Simulation summary

SCAN predicts that AlCoB (P4/nmm) (remark: doubtful: it includes the strain energy of another functional's geometry) has an energy of formation of -0.2 eV per atom.

hybrid DFT (HSE06) gives monoclinic BiNbO$_{4}$ (C2) an onset of strong absorption (10 per μm) of 4.795 eV, a reflectance at 589 nm of 13.72 %, a refractive index at 589 nm of 2.176, an extinction coefficient at 589 nm of 0.000, a refractive index at 193 nm of 2.537 and an extinction coefficient at 193 nm of 1.503.

DFT (r2SCAN) gives orthorhombic NiSi$_{2}$ (Cmce) a lattice constant a of 10.12 Å, a lattice constant b of 5.472 Å, a lattice constant c of 5.474 Å, a density of 5.034 g/cm³ and a mean distance to the nearest neighbour of 2.343 Å. Experiment gives NiSi2 (cubic, Fm-3m) a density of 4.89 g/cm³.

DFT (r2SCAN) predicts that orthorhombic In$_{5}$P$_{3}$S$_{3}$ (Pmm2) has a lattice constant a of 4.104 Å, a lattice constant b of 12.27 Å, a lattice constant c of 5.845 Å, a density of 4.305 g/cm³, a mean distance to the nearest neighbour of 2.488 Å and a mean distance from In to its 4 nearest neighbours of 2.527 Å.

optB88-vdW gives tetragonal ZrAuCd$_{2}$ (P4/mmm) a volume of 21 Å³ per atom.

OFR2 gives Ti2Mo2C3 (C2/m) (on the lattice of Ti2Cr2C3) a density of states within about 0.2 eV of the Fermi level of 0.372 states/eV per atom.

DFT (PBEsol) predicts that LiAlSe2 (R-3m) has a static permittivity of 19.

HISS predicts that chalcopyrite CuAlS$_{2}$ (I$\bar{4}$2d) has a calculated smallest direct gap of 3.696 eV. When it is measured, the band gap is 3.5 eV (optical absorption and thermoreflectance).